Formula & Space group & Case & Method & Remark & Result & expt. \\
\hline
zirconium nitride chloride & R-3m, no. 166 & 2D sheet, 2 layers & rev-vdW-DF2 & - & theoretical lowest direct band-gap energy E_dir 2.129 eV & bulk ZrNCl (R-3m): smallest direct gap = 3.4 eV (at an unstated temperature, by optical absorption) \\
rock-salt SnAs & Fm-3m & - & DFT-PBEsol & - & ΔHf -0.11 eV atom⁻¹ & - \\
Cu2GaScO4 & P-3m1, no. 164 & neutral O vacancy defect (VO) (next to 1 Cu), 32-atom cell, from the pure elements & DFT-PBEsol & - & formation energy 5.57 eV & - \\
HInO2 & Pmn21 & (100) surface, 9.8 Å film & PBE0@PBE & - & theoretical energy band gap 4.29 eV & HInO2 (Pmn21): optical gap = 3.7 eV (at an unstated temperature, by diffuse reflectance, on a powder) \\
ordered Cd0.5Zn0.5O & - & thin (11-20)-oriented layer, about 8 Å thick (on the ordered crystal's own axes), with Sn for the outermost Cd & DFT-PBE & - & theoretical energy band gap 1.39 eV & - \\
MgZnCl4 & C2/m & sheet, 2 layers & HSE06@PBE & - & theoretical lowest direct band-gap energy E_dir 6.065 eV & - \\
Mn3SnN & R-3m, no. 166 & - & DFT-PBE & - & average DOS within approximately ±0.4 eV of the Fermi level 0.689 states/eV per atom; largest on-site spin moment 2.304 Bohr magnetons & Mn3SnN (T1 tetragonal (c/a > 1)): ordered moment = 3.5 μB (for Mn, Mn(III) site, approximate, preliminary data, neutron diffraction) \\
Re3Ir & I4/mmm & (100) surface, 5.8 Å film & r2SCAN+rVV10 & - & theoretical energy band gap 0.00 eV & - \\
ZrGa3 & I4/mmm, no. 139 & (100)-oriented surface, 3.9 Å film & vdW-DF-cx & doubtful: it includes the strain energy of another functional's geometry & E_surf 1.74 J m-2 & - \\
ordered GeS0.5Se0.5 & Pmc2_1, no. 26 & - & rev-vdW-DF2 & - & unit-cell parameter a 3.787 angstrom; unit-cell parameter b 4.357 angstrom; c lattice constant 10.82 angstrom; mass density 4.768 g cm⁻³; nearest-neighbor distance averaged over all atoms 2.486 angstrom; average layer-to-layer distance 5.410 angstrom & - \\
TiNb2TaC4 & P2/m, no. 10 & neutral Nb antisite on the Ta site (NbTa), 32-atom cell, from the pure elements & DFT-PBEsol & doubtful: it includes the strain energy of another functional's geometry & formation energy 0.19 eV & - \\
zinc-blende Si0.5Ge0.5 & - & (110)-oriented surface, 9.9 Å film, hydrogen-capped & RPBE & - & electron affinity (EA) 3.33 eV & - \\